Simulation summary

formula & symmetry & case & experiment & method & mean atomic volume [Å3/atom] \\
\hline
USbS & P4/nmm & - & - & r2SCAN & 24.7 \\
cerium magnesium aluminum carbide CeMgAl₄C₄ & P-3m1 & - & - & r2SCAN & 12.3 \\
BaP2 & C2221 & - & - & r2SCAN+rVV10 & 29.6 \\
Ba₃Ni₂O₁₂P₂ & R-3m & - & - & r2SCAN+U & 13.9 \\
intermetallic LiRh₂In & Fm-3m & - & - & r2SCAN & 14.8 \\
actinium scandium oxide AcScO₃ & Pnma & without spin polarization & - & r2SCAN+U & 13.9 \\
BLiMgO₃ & C2/c & - & - & r2SCAN & 9.4 \\
tantalum osmium iridium silicide Ta₂OsIrSi₂ & Pmn2₁ & - & - & PBE & 15.0 \\
F₆OS₂Si & P1 & - & - & r2SCAN+rVV10 & 16.4 \\
BLa₃O₆ & R-3 & - & - & r2SCAN & 15.8 \\
intermetallic LaCoIn₅ & P4/mmm & - & - & r2SCAN & 23.6 \\
cobalt iron fluoride CoFeF₇ & Imma & - & - & r2SCAN+U & 13.5 \\
FLaTe & Pnma & - & - & r2SCAN & 25.8 \\
intermetallic Sc₃Bi & Pm-3m & - & - & r2SCAN & 23.9 \\
sodium copper telluride NaCu₄Te₄ & P-6m2 & - & - & r2SCAN & 24.6 \\
Th2Co17 & R-3m & - & - & r2SCAN & 12.9 \\
nickel manganese sulfide NiMnS₄ & P2₁/c & - & - & r2SCAN & 16.9 \\
Ca3NiMnO6 & R-3c & - & - & r2SCAN & 11.4 \\
cubic F₆InKRb₂ & - & - & volume 18.78 Å³/atom (298 K, diffraction) & PBE0 & 19.5 \\
double perovskite CoO₆ReSr₂ & - & - & volume 12.30 Å³/atom (diffraction) & r2SCAN & 12.2 \\
rubidium zirconium sulfide Rb₄ZrS₄ & P-42₁c & - & - & PBE & 36.0 \\
BaCaP2Se6 & P21 & - & - & HSEsol & 26.4 \\
CsCl-type CaHg & - & - & - & r2SCAN & 26.5 \\
lutetium tantalum carbide LuTaC₂ & R-3m & - & - & r2SCAN & 12.4 \\
cubic quadruple perovskite CdMn₇O₁₂ & - & - & - & r2SCAN & 9.9 \\
Ni2CoCl6 & P-31m & - & - & PBE & 24.0 \\
lithium chromium telluride LiCr₂Te₄ & Fd-3m & - & - & PBE & 26.5 \\
CoIn2VO6 & Pc & - & - & r2SCAN+U & 10.9 \\
lanthanum magnesium hydride LaMg₂H₇ & P4₁2₁2 & - & - & r2SCAN & 9.8 \\
Ag2GeTe3 & Cmc21 & - & - & r2SCAN+rVV10 & 30.8 \\
Cl₂F₂InV & P4/mmm & - & - & r2SCAN+U & 20.9 \\
potassium copper scandium selenide KCuScSe₃ & Cmcm & - & - & r2SCAN & 24.4 \\